Computed values

SrV4O8 [C2/m] by HSE06 (remark: the magnetic order is undecided) => largest atomic magnetic moment 1.49 Bohr magnetons, spontaneous magnetization 0.39 T, magnetic energy difference ΔE = E_other − E_FM (lowest-energy other order) 0.0 meV per magnetic atom
beta-Mg2Si, start: r²SCAN by GW (G₀W₀@r2SCAN) => computed band-gap energy 0.82 eV; vs experiment: band gap 0.77 eV (antifluorite, 0 K, indirect)
Ag2HgSiTe2S2 [C2] by r2SCAN => net magnetization 0.00 μB per atom
Ba3P6O6N8 [P-3] by r2SCAN0 => computed lowest direct bandgap 7.17 eV, ρ 4.49 g/cc, energy relative to competing phases -68 meV/atom
V3Zn [Cmmm] by PBEsol => volume per atom 13.0 Å^3/atom
SrPd2Pb2 [P4/nmm] by r2SCAN => net magnetization 0.00 μB per atom
RbBSe3 [P2_1/c] by r2SCAN => formation enthalpy -0.67 eV/atom
Fe3Pd4Cu [P4/mmm] by r2SCAN => ρ 10.02 g/cc, energy relative to competing phases 21 meV/atom, cohesive energy (E_coh) 4.40 eV/atom, DOS at E_F 0.59 per eV per atom
epsilon-TiH2 [I4/mmm] by r2SCAN => net magnetization 0.00 μB per atom
Mn2RuSi [F-43m] by r2SCAN => ρ 7.81 g/cc, energy relative to competing phases 58 meV/atom, cohesive energy (E_coh) 4.72 eV/atom, DOS at E_F 0.56 per eV per atom
Ba2Ta5O9 [P4/mmm] by r2SCAN+DMFT at 600 K, paramagnetic => m*/m_DFT from DMFT 1.10, linear specific-heat coefficient γ (DMFT, per f.u.) 6.4 mJ/(mol K²), DMFT instantaneous local magnetic moment 1.485 Bohr magnetons, DMFT local moment m_loc on long timescales 0.09 Bohr magnetons, paramagnetic DMFT band gap 0.0 eV
(HI)(I2) [P2_1/c], (10-1) slab by r2SCAN+rVV10 => surface formation energy 0.14 J/m2
Ca2LaTaO6 [P21] by derived from the RPA on formation and cohesion (on r2SCAN's orbitals) => formation energy per oxygen atom in the random phase approximation -5.69 eV
Mn3Nb6O11 [P-3m1] by r2SCAN+U => shear modulus G 77 GPa, modulus of elasticity in tension 203 GPa
Zr6PtBi2 [P-62m] by r2SCAN => net magnetization 0.00 μB per atom
LiNb2O5 [P-1] by r2SCAN => formation enthalpy -2.79 eV/atom
Ba3Sn2 [P4_32_12] by r2SCAN => formation enthalpy -0.80 eV/atom
Ba5(BO3)3Br [C222_1], gap: HSE06, wavelength: 589, thickness: 500 by r2SCAN => computed Kane energy at the minimum direct band gap 0.02 eV
tetragonal double perovskite Sr2GaSbO6 by DD-r2SCANH with spin-orbit coupling => computed band-gap energy 4.45 eV; vs experiment: band gap 3.52 eV (powder, 295 K, diffuse reflectance)
(110) chalcopyrite MgSiP2 surface by r2SCAN => ionization potential (IP) 5.64 eV
Cs2VP4O13 [I4mm] by r2SCAN+DMFT on the frontier bands at 600 K, paramagnetic => PM-phase gap of the frontier-band model within DMFT 6.87 eV, long-lived local moment from DMFT on the frontier bands 1 Bohr magnetons
IrGe [Pnma] by r2SCAN => shear modulus G 70 GPa, modulus of elasticity in tension 186 GPa
CuAuSn [I4/mmm], (114) surface by r2SCAN => electron work function 4.56 eV
quadruple perovskite YCu3Cr4O12 by r2SCAN => bulk elastic modulus 235 GPa
Ti6Rh7Al16 [Fm-3m] by PBEsol+DMFT at 600 K with a fixed double counting, paramagnetic => paramagnetic DMFT band gap 0.0 eV, m*/m_DFT from DMFT 1.18, linear specific-heat coefficient γ (DMFT, per f.u.) 52.6 mJ/(mol K²), maximum DMFT instantaneous local moment √⟨m_z²⟩ 1.66 Bohr magnetons, largest long-lived local moment along one axis in paramagnetic DMFT 0.20 Bohr magnetons
LiIO4·3H2O [P63mc] by r2SCAN+rVV10 => formation enthalpy -0.94 eV/atom
KTlSe3 [Cmc21] by the RPA on a reaction (on r2SCAN's orbitals) => RPA reaction energy for release of solid Se 0.06 eV per Se atom
Rb12Au5Bi [Immm] by r2SCAN => volume per atom 45.5 Å^3/atom
Ca6NbO8 [Fm-3m] by r2SCAN => ρ 3.58 g/cc, energy relative to competing phases 53 meV/atom, cohesive energy (E_coh) 5.92 eV/atom
DyTi2Ir2 [I4/mmm] by r2SCAN => ρ 11.17 g/cc, energy relative to competing phases -25 meV/atom, DOS at E_F 0.93 per eV per atom
FeRh5Al6 [Immm] by r2SCAN => ρ 7.85 g/cc, energy relative to competing phases 2 meV/atom, cohesive energy (E_coh) 5.46 eV/atom, DOS at E_F 0.18 per eV per atom
Mn2Fe3Cr(PO4)6 [P1] by HSE06 => computed lowest direct bandgap 2.20 eV, ρ 3.52 g/cc, energy relative to competing phases 63 meV/atom